First-principles data

ZrSHCl in R3m, +1.2% uniaxial deformation along [1-100]
functional: r²SCAN+rVV10
calculated lowest direct bandgap: 2.472 eV

copper indium scandium oxide (Cu3In2ScO6) in C2/m, in the Cu3In2AlO6 lattice
functional: DFT-LDA
calculated lowest direct bandgap: 1.272 eV

Ba2PBr in R-3m, in the Ba2PCl lattice
functional: HSE
calculated lowest direct bandgap: 1.712 eV

K2WO2F4 in C2/m
functional: r²SCAN0+SOC
calculated lowest direct bandgap: 5.337 eV

cadmium mercury selenide (Cd3Hg2Se5) in I-4m2, -1% uniaxial deformation along [100]
functional: HSE
calculated lowest direct bandgap: 0.684 eV
total energy per atom referenced to zero strain: 0.429 meV atom⁻¹
uniaxial stress σ (positive in tension): -0.470 GPa

In2Al2PSb3 in P3m1
functional: HSE
calculated lowest direct bandgap: 0.267 eV

dreyerite (BiVO4), uniaxial [100] strain of +1.6%, laterally clamped
functional: HSE
calculated lowest direct bandgap: 3.977 eV
total energy per atom referenced to zero strain: 1.958 meV atom⁻¹
uniaxial stress σ (positive in tension): 2.633 GPa

CuPt-ordered Ga2PAs in R3m, +1% biaxial strain in the (0001) plane, other dimensions held
functional: MS0
calculated lowest direct bandgap: 1.290 eV
lab value: GaP0.5As0.5 (alloy, F-43m): smallest direct gap = 2.04 eV (polycrystal, 1e+17 carriers per cm³, 300 K, electroreflectance)

Ag2ZnGeTe4 in I-4, strained +2.4% in shear between [100] and [001]
functional: HSE
calculated lowest direct bandgap: 0.849 eV

Al2BiSbO8 in Immm
functional: HSE
calculated lowest direct bandgap: 2.297 eV

half-Heusler YPtSb, -1.5% uniaxial deformation along [111]
functional: r²SCAN0
calculated lowest direct bandgap: 1.510 eV
lab value: unstrained YPtSb (F-43m): band gap = 0.16 eV (high-temperature resistivity)

Na2SiSeO6 in R3
functional: r²SCAN+D4
calculated lowest direct bandgap: 3.883 eV